| Compound | Space group | System | Functional | Remark | Calculated smallest direct gap [eV] | experiment |
|---|---|---|---|---|---|---|
| monoclinic Al2 In1 N3 | Cc | -1.5% biaxial strain in the (010) plane | LDA | - | 2.110 | - |
| Br2 Pb1 | - | 2D sheet | GGA-PBE | - | 3.150 | - |
| CsCl-type CsI | - | -3.6% biaxial strain in the (110) plane | GGA-PBEsol | - | 3.864 | unstrained CsI (Pm-3m): band gap = 6.2 eV |
| ZrGe2O6 | C222 | - | HSE06@PBE | - | 6.091 | - |
| rhombohedral ordered Ge1.5Si1.5N4 | R-3m | +1.5% biaxial strain in the (0001) plane, other dimensions held | WC | - | 1.390 | - |
| MgCdSSe | Pmm2 | +1% uniaxial strain along [010] | LAK | - | 2.547 | - |
| 14H-SiC | P3m1 | - | PBE+D3(BJ) | - | 2.905 | SiC (cubic, F-43m): smallest direct gap = 6.0 eV (300 K) |
| monoclinic Hf1 S1 Se1 | P2/m | -1.5% biaxial strain in the (100) plane | rev-vdW-DF2 | - | 0.508 | - |
| anatase TiO2 | - | -3% biaxial strain in the (110) plane | HSE06 | - | 3.773 | unstrained TiO2 (anatase, I41/amd): smallest direct gap = 3.5 eV |
| hexagonal ordered Si0.5Ge0.5 | P-6m2 | +1.6% biaxial strain in the (0001) plane, other dimensions held | GFN1-xTB (tight binding) | - | 0.970 | - |
| BiInSb2Te6 | - | sheet | LDA | doubtful | 0.800 | - |
| orthorhombic O2 Si1 | Cmcm | +1% biaxial strain in the (100) plane | HSE06@PBE | - | 7.234 | unstrained O2 Si1 (P42/mnm): optical gap = 8.75 eV (single crystal, 290 K, optical absorption threshold) |
| monoclinic O4 Ru1 | C2/c | +1.6% uniaxial strain along [001] | rev-vdW-DF2 | - | 2.417 | - |
| ordered Hf0.5Zr0.5Se2 | - | 2D sheet, +2.4% uniaxial strain in its plane, at right angles to a shortest lattice vector, other dimensions held | GGA-PBE | - | 0.474 | - |
| trigonal O8 Si1 Sn2 Ti1 | P3m1 | - | PBE0 | - | 5.617 | - |
| orthorhombic H | Cmmm | - | HSE06@PBE | - | 10.34 | H2 (solid, P63/mmc): optical gap = 11.1 eV (solid hydrogen, absorption edge, approximate) |